Calculated properties

| Crystal | Space group | Theory | Result | experiment |
|---|---|---|---|---|
| antiperovskite Ca₃GeN | - | PET-OMat-S (machine-learned potential) | arithmetic mean of the Voigt and Reuss shear moduli 37.06 GPa; polycrystalline Young's modulus (Hill) 90.31 GPa; C11 101.2 GPa; C12 29.56 GPa; C44 37.90 GPa; VRH Poisson's ratio 0.218 | - |
| CaCdSn2O6 | R3 | SevenNet-0 (machine-learned potential) | arithmetic mean of the Voigt and Reuss shear moduli 46.57 GPa; polycrystalline Young's modulus (Hill) 124.5 GPa; maximum zone-centre vibrational frequency of the computational cell 569.5 cm⁻¹; ΔH_mix relative to CaSnO₃ (R3̄) and CdSnO₃ (R3̄) -6.481 meV atom⁻¹; VRH Poisson's ratio 0.337; isotropic aggregate V_P 5.682 km/s | - |
| ordered Sn₀.₅SiGe₁.₅N₄ | No. 6 | PET-OMat-S+D3(BJ) (machine-learned potential) | arithmetic mean of the Voigt and Reuss shear moduli 67.15 GPa; polycrystalline Young's modulus (Hill) 176.6 GPa; maximum zone-centre vibrational frequency of the computational cell 978.0 cm⁻¹; ΔH_mix relative to SnGe₅N₈ (Pm) and SnSi₅N₈ (Pm) -0.898 meV atom⁻¹; VRH Poisson's ratio 0.315; Vickers hardness (empirical model) 10.14 GPa | - |
| NiCu2Au | P2/m | PET-OMat-S (machine-learned potential) | arithmetic mean of the Voigt and Reuss shear moduli 48.59 GPa; polycrystalline Young's modulus (Hill) 131.9 GPa; maximum zone-centre vibrational frequency of the computational cell 249.0 cm⁻¹; ΔH_mix relative to NiCu₃ (R3̄m) and NiAu₃ (R3̄m) 13.90 meV atom⁻¹; VRH Poisson's ratio 0.357; isotropic aggregate V_P 4.258 km/s | - |
| ordered Ga₀.₈Al₀.₂As | No. 82 | PET-OMat-S+D3(BJ) (machine-learned potential) | arithmetic mean of the Voigt and Reuss shear moduli 39.72 GPa; polycrystalline Young's modulus (Hill) 99.66 GPa; VRH Poisson's ratio 0.255; Vickers hardness (empirical model) 5.997 GPa; isotropic aggregate V_P 4.947 km/s; aggregate shear-wave velocity V_S 2.838 km/s | - |
| ordered Al₀.₅In₀.₂₅Ga₀.₂₅Sb | No. 111 | PET-OMat-S (machine-learned potential) | arithmetic mean of the Voigt and Reuss shear moduli 25.16 GPa; polycrystalline Young's modulus (Hill) 63.74 GPa; maximum zone-centre vibrational frequency of the computational cell 305.2 cm⁻¹; ΔH_mix relative to Al₃InSb₄ (P4̄3m) and InGa₃Sb₄ (P4̄3m) 1.349 meV atom⁻¹; VRH Poisson's ratio 0.267; Vickers hardness (empirical model) 3.800 GPa | - |
| ScSbSe₂Te | No. 160 | MACE-MPA-0+D3(BJ) (machine-learned potential) | arithmetic mean of the Voigt and Reuss shear moduli 22.79 GPa; polycrystalline Young's modulus (Hill) 57.38 GPa; C11 72.31 GPa; C12 21.65 GPa; C13 27.33 GPa; C33 60.22 GPa | - |
| Mg6As2BiSb | Fmm2 | PBE | arithmetic mean of the Voigt and Reuss shear moduli 18.68 GPa; polycrystalline Young's modulus (Hill) 48.16 GPa; maximum zone-centre vibrational frequency of the computational cell 304.6 cm⁻¹; ΔH_mix relative to Mg₃AsSb (Pmm2) and Mg₃AsBi (Pmm2) -0.169 meV atom⁻¹ | - |
| Hf₃Zr₂TiN₆ | No. 10 | PET-OMat-S (machine-learned potential) | arithmetic mean of the Voigt and Reuss shear moduli 135.3 GPa; polycrystalline Young's modulus (Hill) 342.4 GPa; maximum zone-centre vibrational frequency of the computational cell 560.9 cm⁻¹; ΔH_mix relative to HfTiN₂ (P2/m) and HfZrN₂ (P2/m) 14.14 meV atom⁻¹; VRH Poisson's ratio 0.265; isotropic aggregate V_P 6.445 km/s | - |
| In₃Se₂S | No. 8 | PET-MAD-S 1.6+D3(BJ) (machine-learned potential) | arithmetic mean of the Voigt and Reuss shear moduli 16.01 GPa; polycrystalline Young's modulus (Hill) 40.80 GPa; VRH Poisson's ratio 0.274 | - |
| InAlSb2 | I-42d | PBEsol | arithmetic mean of the Voigt and Reuss shear moduli 24.77 GPa; polycrystalline Young's modulus (Hill) 63.46 GPa; C11 70.77 GPa; C12 36.94 GPa; C13 37.06 GPa; C33 70.83 GPa | - |
| zinc-blende InP | No. 216 | revPBE+D3(BJ) | arithmetic mean of the Voigt and Reuss shear moduli 30.67 GPa; polycrystalline Young's modulus (Hill) 79.86 GPa; C11 92.93 GPa; C12 54.41 GPa; C44 41.89 GPa; VRH Poisson's ratio 0.302 | shear modulus = 34.3 GPa (isotropic average of measured elastic constants), Young's modulus = 86 GPa, C11 = 101.1 GPa (298 K), C12 = 57.6 GPa (cubic ZnS structure), C44 = 46 GPa (cubic ZnS structure), Poisson's ratio = 0.36 |
| CdMgZnO3 | Cm | MACE-MPA-0 (machine-learned potential) | arithmetic mean of the Voigt and Reuss shear moduli 30.85 GPa; polycrystalline Young's modulus (Hill) 84.21 GPa; maximum zone-centre vibrational frequency of the computational cell 540.2 cm⁻¹; ΔH_mix relative to CdZn₂O₃ (Cm) and CdMg₂O₃ (Cm) -4.605 meV atom⁻¹; VRH Poisson's ratio 0.365; isotropic aggregate V_P 5.354 km/s | - |
| In2GaAl2As5 | R3m | PBEsol | arithmetic mean of the Voigt and Reuss shear moduli 33.49 GPa; polycrystalline Young's modulus (Hill) 85.53 GPa; C11 114.4 GPa; C12 40.82 GPa; C13 34.83 GPa; C33 125.9 GPa | - |
| Sc₅AlN₆ | No. 12 | PET-OMAD-S (machine-learned potential) | arithmetic mean of the Voigt and Reuss shear moduli 159.8 GPa; polycrystalline Young's modulus (Hill) 380.6 GPa | - |
| In4AlGaAs6 | Cm | PET-MAD-S 1.6+D3(BJ) (machine-learned potential) | arithmetic mean of the Voigt and Reuss shear moduli 29.76 GPa; polycrystalline Young's modulus (Hill) 76.71 GPa; maximum zone-centre vibrational frequency of the computational cell 345.7 cm⁻¹; ΔH_mix relative to In₂GaAs₃ (Cm) and In₂AlAs₃ (Cm) 0.386 meV atom⁻¹; VRH Poisson's ratio 0.289; Vickers hardness (empirical model) 4.494 GPa | - |